DFT results

- AgMgZn2 (Fm-3m): DFT-PBEsol V/N 15.7 Å^3/atom
- YAlGa2N4 (R3m): DFT-PBEsol V/N 10.4 Å^3/atom
- TaIrO4 (P21/c): RPBE V/N 11.8 Å^3/atom
- wurtzite gallium nitride, pressure: 2.5 GPa: DFT-PBE V/N 11.6 Å^3/atom [measured: GaN (P63mc) at ambient pressure: volume = 11.52 Å³/atom (diffraction)]
- hexagonal diamond silicon: DFT-PBEsol V/N 20.1 Å^3/atom [measured: Si (Fd-3m): volume = 20.02 Å³/atom (300 K, diffraction)]
- MgO2Zn (P3m1): DFT-PBE V/N 12.3 Å^3/atom
- zinc indium sulfide (Ama2): DFT (r2SCAN) V/N 24.2 Å^3/atom [measured: ZnIn2S4 (R3m): volume = 22.65 Å³/atom (diffraction)]
- Hf2O8TiZr (Cm), -1% equibiaxial strain in (010): SevenNet-0 (machine-learned potential) V/N 13.6 Å^3/atom